Simulation summary

With r²SCAN, we obtain for a S_N center in tetragonal BLiMgN2 (space group I-4m2) (1 of 18 replaced) a lattice constant a of 3.841 Å, a lattice constant c of 8.901 Å, a mean distance from the doped site to its nearest neighbour of 1.707 Å and a change in volume per atom of 4.317 %. Calculations on rhombohedral CSV2 (space group R-3m) with r²SCAN yield an elastic constant C13 of 155.8 GPa, an elastic constant C33 of 375.7 GPa, an elastic constant C44 of 118.5 GPa, a Poisson's ratio (Hill average) of 0.255, a longitudinal speed of sound in a polycrystal of 8.062 km/s and a transverse speed of sound in a polycrystal of 4.622 km/s. Calculations on a neutral Se-on-Mo antisite (next to 4 Se and 2 Te) in WMo3Se7Te (space group Pm) (24-atom cell, from the pure elements) with HSE (remark: doubtful: it includes the strain energy of another functional's geometry) yield a formation energy of 5.36 eV. With HSE, we obtain for an Al_i^× center in tetragonal Al2AuCaPt (space group P4/nmm) (pure-element reservoirs, 30-atom supercell) (remark: doubtful: it includes the strain energy of another functional's geometry) a formation energy of 1.04 eV. Calculations on triclinic Ag3AuCd2O8 (space group P-1) with MACE-MPA-0 (machine-learned potential) yield a transverse speed of sound in a polycrystal of 2.118 km/s and an elastic Debye temperature of 300.0 K. With r2SCAN+rVV10, we obtain for a Fe_Pd center (next to 4 Pd, 3 Zn and 4 Zr) in trigonal AlPd4ZnZr2 (space group P-3m1) (1 of 16 replaced) a density of states within about 0.4 eV of the Fermi level of 0.547 states/eV per atom. Calculations on the (100) surface of Mg3Ag2Ga9 (space group C2/m) (12.0 Å film) with N12 yield a work function of 3.70 eV. Experimentally, Ga2Te5 (I4/m) has a smallest direct gap of 1.36 eV (film, optical absorption corrected for scattering). With DD-RSH-CAM, we obtain for tetragonal Ga2Te5 (space group I4/m) a calculated widest gap near the Fermi level of 1.605 eV and a calculated gap between filled and empty levels of 1.605 eV. Calculations on a (001)-oriented surface of cubic PPdS (space group P213) (11.6 Å thin film) with HSE yield an ionization potential of 5.47 eV. With MACE-MPA-0 (machine-learned potential), we obtain for HfZr2S2Te2Se2 (space group Cm) (remark: doubtful: it includes the strain energy of another functional's geometry) a formation energy of -1.25 eV/atom. Calculations on a slab cut parallel to the (001) plane of Sc3Se (slab thickness of about 8 Å) with AM05 yield a density of states within about 0.2 eV of the Fermi level of 1.269 states/eV per atom. Calculations on a V_Mn^× center in a sheet of Mn2S6Ti (calculated in a cell of 27 atoms) with HISS (remark: doubtful) yield an ionization potential of 6.39 eV. Calculations on corundum-type Ti2O3 (space group R-3c) with r2SCAN+rVV10 yield a density of states within about 0.4 eV of the Fermi level of 0.532 states/eV per atom. Calculations on monoclinic O8P2RuSr (space group C2/m) with r²SCAN yield a largest spin moment on one atom of 1.246 μB. Calculations on SrPdTe (space group P-6m2) with r²SCAN yield a density of states within about 0.4 eV of the Fermi level of 0.108 states/eV per atom. With HSE, we obtain for the (010) surface of TiWNi2Si2 (space group P21/m) (9.0 Å film) (remark: doubtful: it includes the strain energy of another functional's geometry) a surface energy of 2.78 J/m2. Calculations on Zr4RuN2 (space group Cmcm) with r²SCAN yield a lattice constant a of 3.295 Å, a lattice constant b of 11.17 Å and a lattice constant c of 11.82 Å. With r²SCAN, we obtain for a (110)-oriented surface of tetragonal Nb5W4 (space group I4/mmm) (13.7 Å thin film) a density of states within about 0.2 eV of the Fermi level of 0.853 states/eV per atom. With HSEsol, we obtain for ZrTaIr2Si2 (space group P21/m) a density of states within about 0.4 eV of the Fermi level of 0.353 states/eV per atom. Calculations on a Se_Pb^× center in orthorhombic Cd3PbSSe3 (space group Pmm2) (pure-element reservoirs, 32-atom supercell) with r²SCAN yield a formation energy of 1.39 eV. With HSE, we obtain for monoclinic Fe2Ni2Pd3 (space group Cm) a calculated band gap of 0.00 eV. With PET-OMat-S+D3(BJ) (machine-learned potential), we obtain for chalcopyrite MgP2Si a formation energy of -0.42 eV/atom. Calculations on a W_Mo center in trigonal MoSe2Te2V (space group P3m1) (1 of 4 replaced) with WC (remark: doubtful: it includes the strain energy of another functional's geometry) yield a substitution energy of 0.48 eV. With GGA-PBEsol, we obtain for monoclinic Br2Cl4Cs2Zr (space group C2/m) (remark: doubtful) an electron effective mass of 2.06 m_e.